Task: estimate the r2SCAN meta-GGA result for B1 Ir2(10$\bar{1}$0) (space group P6$_{3}$/mmc, no. 194).
Answer: surface energy γ 2.13 J/m2

Q: What does r2SCAN meta-GGA give for As4 Cu1 Pt1 (space group P2$_{1}$/c, no. 14)?
A: The crystal density is 8.64 g cm⁻³, the energy above the lowest-energy combination of other phases is 82 meV/atom, the cohesive energy per atom is 3.73 eV atom⁻¹ and the electronic density of states at the Fermi level N(E$_{F}$) is 0.40 per eV per atom.

Q: What does HSE06 hybrid DFT give for nickel(II) niobate (NiNb$_{2}$O$_{6}$) (space group P4$_{2}$/mnm, no. 136)?
A: The computed electronic band gap is 3.63 eV.
In the lab, NiNb2O6 (columbite-type orthorhombic, Pbcn) shows a band gap of 2.2 eV.

Task: estimate the r2SCAN meta-GGA result for Nb7Co6Au6Hg2Sn7 (space group Amm2).
Answer: crystal density 11.34 g cm⁻³, energy above the lowest-energy combination of other phases 74 meV/atom, cohesive energy per atom 4.35 eV atom⁻¹ and electronic density of states at the Fermi level N(E$_{F}$) 0.31 per eV per atom

Q: What does r2SCAN meta-GGA give for Bi1 O48 Sn4 V15 (space group P1, no. 1)?
A: The computed electronic band gap is 1.97 eV.

Task: estimate the r2SCAN meta-GGA result for Ag4 Au7 Pd1 (space group P$\bar{3}$m1, no. 164).
Answer: incompressibility 139 GPa

Task: estimate the r2SCAN meta-GGA result for GeSi2 (space group P-6m2).
Answer: volume 21.0 Å3/atom

Q: What does r2SCAN meta-GGA give for B1 Pd9 (space group P$\bar{3}$1m, no. 162) (remark: the magnetic order is undecided)?
A: The site magnetic moment (max.) is 0.17 μ_B, the saturation magnetization is 0.06 T, the magnitude of the spin polarization at the Fermi level is 23 % and the magnetic energy difference ΔE = E$_{other}$ − E$_{FM}$ (lowest-energy other order) is 1 meV per magnetic atom.

Task: estimate the HSE06 hybrid DFT result for Ac2 Ga1 N3 (space group Cmc2$_{1}$, no. 36).
Answer: computed electronic band gap 1.22 eV

Task: estimate the HSE06 hybrid DFT result for Al1 Ga1 Na2 S4 (space group I$\bar{4}$2m, no. 121).
Answer: computed electronic band gap 4.05 eV

Task: estimate the HSE06+D3 result for Al2 In1 Te3 (space group C2/m, no. 12).
Answer: computed electronic band gap 1.13 eV

Task: estimate the r2SCAN meta-GGA result for Ho4 Pt1 Tl1 (space group F$\bar{4}$3m, no. 216).
Answer: rigidity modulus 30 GPa and modulus of elasticity 78 GPa

Task: estimate the HSE06 hybrid DFT result for Li1 Na2 O8 Rb1 Sc4 (space group R$\bar{3}$m, no. 166).
Answer: computed electronic band gap 5.11 eV

Task: estimate the GGA-PBEsol result for C40 vanadium disilicide (space group P6$_{4}$22, no. 181).
Answer: volume 12.4 Å3/atom
Experiment gives it a volume of 12.82 Å³/atom (diffraction).

Q: What does r2SCAN+U give for Ge1 Mo7 O48 Si16 (space group P2, no. 3) (remark: the magnetic order is undecided)?
A: The magnetic moment per atom is 0.08 μB/atom.

Task: estimate the r2SCAN+U result for O12 V2 Y5 (space group P$\bar{1}$, no. 2).
Answer: incompressibility 159 GPa

Task: estimate the r2SCAN meta-GGA result for Co1 Ga2 Zr1(1 0 0) (space group I4mm, no. 107).
Answer: surface energy γ 1.76 J/m2

Q: What does r2SCAN meta-GGA give for B5 C1 N4 (space group Pmma, no. 51)?
A: The incompressibility is 372 GPa.

Task: estimate the r2SCAN meta-GGA result for Al2 Mo1 Ti1(1 0 1) (space group I4/mmm, no. 139).
Answer: work function 3.88 eV

Task: estimate the HSE06 hybrid DFT result for Bi2 Rb1 Se4 Tl1 (space group R$\bar{3}$m, no. 166).
Answer: computed electronic band gap 0.97 eV

Q: What does r2SCAN meta-GGA give for HfAl4Si2C6 (space group P-3m1)?
A: The E$_{f}$ is -0.31 eV atom⁻¹.

Q: What does r2SCAN meta-GGA give for As2 Ga2 Ge1 (space group R3m, no. 160)?
A: The E$_{f}$ is -0.35 eV atom⁻¹.

Task: estimate the r2SCAN meta-GGA result for PrRhS3 (space group Cmcm) (remark: 4f levels left out).
Answer: computed direct band gap 0.59 eV

Q: What does HSE06 hybrid DFT give for SmBO3 (space group C2/c) (remark: 4f levels left out)?
A: The computed direct band gap is 6.64 eV.